According to r²SCAN+D3(BJ)-ATM, Cd₄S₂SeTe [P4̄m2, no. 115] has a volume of 28.2 Å³/atom.

In the lab, Ba3SiO5 (I4/mcm) shows a volume of 16.62 Å³/atom (diffraction). According to DFT (r2SCAN), Ba₃SiO₅ [P4̄3m, no. 215] has a volume of 18.4 Å³/atom.

At the DFT (PBEsol) level, SnGe₉Si₂ [P3m1, no. 156] shows a volume of 23.2 Å³/atom.

According to MACE-MPA-0 (machine-learned potential), NiAlCu₂ [I4̄m2, no. 119] has a volume of 12.0 Å³/atom.

At the hybrid DFT (HSE06) level, KTlPdClBr₃ [Pm, no. 6] shows a volume of 34.7 Å³/atom.

At the MS-PBEl level, Mo₂WAl [P4/mmm, no. 123] shows a volume of 15.4 Å³/atom.

According to HSEsol, Nd₂AuZnSi₂ [P6̄m2, no. 187] has a volume of 22.2 Å³/atom.

According to DFT (r2SCAN), NaTlS₂ [P6̄m2, no. 187] has a volume of 27.4 Å³/atom.

According to hybrid DFT (HSE06), TaRhPt [P63/mmc] has a volume of 15.4 Å³/atom.

At the hybrid DFT (HSE06) level, La₂AgAuIn₂Ga₄ [C2, no. 5] shows a volume of 22.3 Å³/atom.

According to PET-OMat-S (machine-learned potential), Ga₂AlSb₃ [C222₁, no. 20] has a volume of 30.1 Å³/atom.

According to optPBE-vdW, NbWRu₆Si₄ [I4/mmm, no. 139] (at 6 GPa) has a volume of 13.4 Å³/atom.

According to hybrid DFT (HSE06), CsK₂Al₃Bi₃H₃ [R3, no. 146] has a volume of 28.0 Å³/atom.

At the DFT (PBEsol) level, LuTaN₂ [P6₃/mmc, no. 194] shows a volume of 11.3 Å³/atom.

At the DFT (PBEsol) level, Ag₂P₂O₇ [C2/m, no. 12] shows a volume of 12.7 Å³/atom.

According to LC-ωPBE, BeZnSi₂Sb₄ [I4̄, no. 82] has a volume of 24.7 Å³/atom.

Experiment gives SrSe (Fm-3m) a volume of 30.23 Å³/atom (diffraction). According to TM, SrSe [R3m, no. 160] has a volume of 30.6 Å³/atom.

At the hybrid DFT (HSE06) level, TaNbNi₂Ga₂ [P4̄m2, no. 115] shows a volume of 15.4 Å³/atom.

At the DFT (PBEsol) level, Sn₇STe₆ [R3̄m, no. 166] shows a volume of 29.9 Å³/atom.

According to DFT-LDA, In₃AlP₄ [P3m1, no. 156] has a volume of 23.6 Å³/atom.

At the hybrid DFT (HSE06) level, Al₄AsTe₃ [I4/mmm, no. 139] shows a volume of 22.9 Å³/atom.

At the DFT (r2SCAN) level, Cd2Zr3O8 [C2/m] (-2.4% uniaxial strain along [001]) shows a volume of 14.0 Å³/atom.

At the SG4 level, BeCdPb₂Bi₄ [I4̄, no. 82] shows a volume of 34.9 Å³/atom.

When unstrained Ag2ZnSiO4 (Pc) is measured, the volume is 12.98 Å³/atom (diffraction). According to DFT (r2SCAN), Ag₂ZnSiO₄ [Pc, no. 7] (+0.5% uniaxial strain along [001]) has a volume of 13.0 Å³/atom.

According to PET-MAD-S 1.6 (machine-learned potential), GaB₃Sb₃As [Pmm2, no. 25] has a volume of 19.1 Å³/atom.

According to hybrid DFT (HSE06), Zr₂TaN₃ [C2/m, no. 12] has a volume of 11.4 Å³/atom.

According to HISS, YZrZn₂ [Fm3̄m, no. 225] has a volume of 20.5 Å³/atom.

According to DFT (r2SCAN), In₂SbBi [I4̄2d, no. 122] has a volume of 36.8 Å³/atom.

At the DFT (PBEsol) level, CsRbSn₂Br₆ [R32, no. 155] shows a volume of 37.3 Å³/atom.

At the DFT (r2SCAN) level, TiMo₃Ru₄ [P6̄m2, no. 187] shows a volume of 14.6 Å³/atom.

At the hybrid DFT (HSE06) level, Al₂Si₂SO₅ [Cm, no. 8] shows a volume of 11.7 Å³/atom.

At the DFT (r2SCAN) level, Be₂SSe [I4̄2d, no. 122] shows a volume of 15.8 Å³/atom.